ordered GeS0.25Se0.25Te0.5 [Pm], [100]–[010] shear strain: +2.25% by rev-vdW-DF2 => average nearest-neighbor distance 2.624 Å, smallest first-neighbour distance of germanium 2.418 Å, distance from germanium to the furthest atom in its first coordination sphere 2.783 Å
LuTaO4 [P21] by DFT (PBE) (remark: without LO-TO splitting) => highest-frequency Γ mode without LO–TO splitting 766 cm-1
cuprous chromite (CuCrO2) [C2/m] by optB86b-vdW => net magnetic moment μ 0.00 Bohr magnetons per atom
rhombohedral BaTiO3 [R3m], -3% biaxial strain in the (0001) plane by DFT (PBEsol) => average in-plane stress (σ_xx + σ_yy)/2 (tensile > 0) -11.68 GPa
ordered Mo0.5W0.5SSe [P-6m2], +1.5% biaxial strain parallel to (0001), zero out-of-plane strain by DFT-LDA => electron band mass 0.36 m_0
TiMoS3Se [P3m1], -0.5% uniaxial deformation along [11-20] by DFT (PBE) (remark: doubtful) => electronic density of states near the Fermi level (within about 0.2 eV) 0.189 states/eV per atom
IrNbS4, sheet, on the lattice of TaNbS4 by DFT (PBE) => average nearest-neighbor distance 2.436 Å, z_max − z_min of the atomic positions 3.033 Å, average Ir-site bond length (6 nearest neighbors) 2.424 Å
InNbC2 [P6_3mc], (0001) plane strained biaxially by -3% by PET-MAD-S 1.6+D3(BJ) (machine-learned potential) => strain-induced change in total energy 15.67 meV per atom, average in-plane stress (σ_xx + σ_yy)/2 (tensile > 0) -5.751 GPa
LuGaPAs [Pmm2] by DFT (PBEsol) => lowest Γ-point phonon frequency excluding acoustic modes (imaginary reported as negative) 47.34 cm-1
NbW3SSe7 [P3m1], +1% uniaxial deformation along [1-100] by DFT (PBE) => electronic density of states near the Fermi level (within about 0.4 eV) 0.209 states/eV per atom
1T-hafnium diselenide [P-3m1], (0001) plane strained biaxially by -1.5% by r2SCAN+rVV10 => volume 24.6 Å³ per atom
B20 MnSi [P213], -1.5% biaxial strain in the (001) plane, other dimensions held by PET-OMat-S (machine-learned potential) => strain-induced change in total energy 6.606 meV per atom, average in-plane stress (σ_xx + σ_yy)/2 (tensile > 0) -6.399 GPa
zinc-blende GaN [F-43m] by DFT (PBEsol) => volume 11.8 Å³ per atom [observed: GaN (P63mc): volume 11.52 Å³/atom (diffraction)]
GaIn5N6 [P3m1], +2.4% uniaxial deformation along [0001] by DFT (PBEsol) => mean transverse strain ε_trans -0.630 %
selenium (Se) [P3_121] by DFT (PBEsol) => Hill-averaged shear modulus G_H 19.63 GPa, isotropic Young's modulus in the Voigt–Reuss–Hill (VRH) scheme 48.06 GPa, C11 36.97 GPa, C12 10.43 GPa, C13 28.63 GPa [observed: shear modulus 9 GPa, Young's modulus 24 GPa, C11 18.6 GPa (trigonal, single crystal, 298 K), C12 7.3 GPa (trigonal, single crystal, 298 K), C13 20.2 GPa (at room temperature, on a single crystal)]
ordered Mg0.5Zn0.5Se0.25Te0.75 [Fmm2], uniaxially strained by -1.5% along [100], zero transverse strain by r2SCAN meta-GGA => strain-induced change in total energy 1.644 meV per atom, σ (uniaxial, tension positive) -1.166 GPa